DFT results

[DD-RSH-CAM] stannite Cu2ZnSiTe4 [I-42m], at 1.5 GPa: calculated min. direct gap = 1.353 eV [experiment: Cu2ZnSiTe4 (stannite, I-42m) at ambient pressure: band gap = 1.47 eV (300 K, direct)]
[r2SCAN] CaHfO3 [R-3]: calculated min. direct gap = 5.766 eV
[r2SCAN] KScSe2 [P-3m1]: calculated min. direct gap = 2.201 eV
[r2SCAN] Mg2Cd3S5 [R-3m]: calculated min. direct gap = 1.921 eV
[BLYP] MgPb2SSe2 [Cmc21], on the lattice of MgHg2SSe2: calculated min. direct gap = 0.917 eV
[r2SCAN+rVV10] PbClI [P3m1], in the unit cell of CaClI: calculated min. direct gap = 2.931 eV
[HSE06] Mg4SnGeO8 [F-43m]: calculated min. direct gap = 4.454 eV
[HSE06] InAl4As4P [R3m]: calculated min. direct gap = 1.909 eV
[HSE06] Al3BP3As [Pmm2], under biaxial strain of -0.5% in the (001) plane: calculated min. direct gap = 1.502 eV
[GW (G₀W₀@r2SCAN)] SrPb2SnTe4 [P4/mmm]: calculated min. direct gap = 0.903 eV
[GW (G₀W₀@r2SCAN)] Al3NAs2 [I-4m2], under biaxial strain of +3% in the (001) plane: calculated min. direct gap = 1.620 eV
[r2SCAN] MgCd2Zn2Se5 [I-4m2]: calculated min. direct gap = 1.573 eV
[HSE06] MgScIrSi [F-43m]: calculated min. direct gap = 1.657 eV
[DD-r2SCANH] Ba2HfZrO6 [Fm-3m]: calculated min. direct gap = 5.672 eV
[PBE0-1/3] GaAl2P2As [P3m1], at 2 GPa: calculated min. direct gap = 3.943 eV
[HISS] ZnSnSb2 [I-42d], ε_[110] = -3%, uniaxial: calculated min. direct gap = 0.753 eV [experiment: unstrained ZnSnSb2 (I-42d): band gap = 0.4 eV]